Computed values

* ordered GeSe$_{0.5}$S$_{0.5}$ [P4/mmm]: GGA-PBEsol cell volume per atom 20.3 A^3/atom
* ordered LiTa$_{0.5}$Nb$_{0.5}$O$_3$ [P4/m]: GGA-PBE (remark: doubtful) hole effective mass (harmonic mean over directions) 1.806 m0
* Ba$_3$GeO$_5$ [I4/mcm], (001) in-plane biaxial strain of +0.5%: rigid-ion Morse (force field) energy difference ΔE with respect to the unstrained lattice 0.232 meV atom⁻¹, ⟨σ$_∥$⟩ (tension positive) 0.419 GPa
* GeBi$_2$S$_2$Te$_2$ [R$\bar{3}$m]: rev-vdW-DF2 cell volume per atom 27.1 A^3/atom
* LuNi4Sn [F-43m], -1% biaxial strain in the (001) plane: MACE-MPA-0 (machine-learned potential) cell volume per atom 14.1 A^3/atom [lab value: unstrained LuNi4Sn (F-43m): volume 14.18 Å³/atom (diffraction)]
* intermetallic CaMnSn [P4/nmm]: WC (remark: not the ground state; doubtful: it includes the strain energy of another functional's geometry) formation energy from the elements -0.22 eV atom⁻¹
* ZrSnS4, sheet, +1% biaxial strain in its plane: r²SCAN calculated direct gap E$_g$,dir 1.249 eV
* cesium cadmium bromide Cs$_3$CdBr$_5$ [I4/mcm]: r²SCAN calculated direct gap E$_g$,dir 3.659 eV
* indium gallium nitride In$_5$GaN$_6$ [Pmm2], (001) in-plane biaxial strain of +4.5%: GGA-PBE cell volume per atom 15.7 A^3/atom
* fluorite HfH2 [Fm-3m]: GGA-PBEsol density of states within about 0.2 eV of the Fermi energy 0.405 states/eV per atom, average Fermi velocity 2.845 10⁵ m/s
* niobium molybdenum nitride Nb$_2$MoN$_3$ [P$\bar{6}$m2], -1.5% [1$\bar{1}$00] uniaxial strain: r²SCAN cell volume per atom 10.4 A^3/atom
* ordered NaCl$_{0.5}$Br$_{0.5}$ [R$\bar{3}$m], +2% biaxial (10$\bar{1}$0) strain at constant perpendicular cell length: GGA-PBE lowest zone-centre optic mode frequency (negative when imaginary) 74.79 cm-1, average high-frequency dielectric constant 2.631, zero-frequency electronic refractive index (directional average) 1.622
* ordered AlSe$_{0.5}$S$_{0.5}$, 2D form, isotropic in-plane strain of +1.5%: r²SCAN EA 3.89 eV
* molybdenum monoarsenide (MoAs) [P6$_3$/mmc]: GGA-PBE density of states within about 0.2 eV of the Fermi energy 0.537 states/eV per atom, average Fermi velocity 5.000 10⁵ m/s
* 4H-germanium [P6$_3$/mmc], (0001) in-plane biaxial strain of +2.25%: GGA-PBE a-axis length 4.167 Å, c lattice constant 13.23 Å, calculated density 4.848 g/cm^3, ⟨d$_{NN}$⟩ 2.509 Å, minimum distance from Ge to its nearest neighbors 2.495 Å, distance from Ge to its farthest first-shell neighbor 2.535 Å [lab value: unstrained Ge (4-layer polytype, P63/mmc): a = 3.99, c = 13.107 Å (powder X-ray diffraction refinement); unstrained Ge (Fd-3m): density 5.323 g/cm³ (at STP)]
* Na$_{12}$Au$_2$CuAgO$_8$ [Amm2]: MACE-MPA-0 (machine-learned potential) formation energy from the elements -1.18 eV atom⁻¹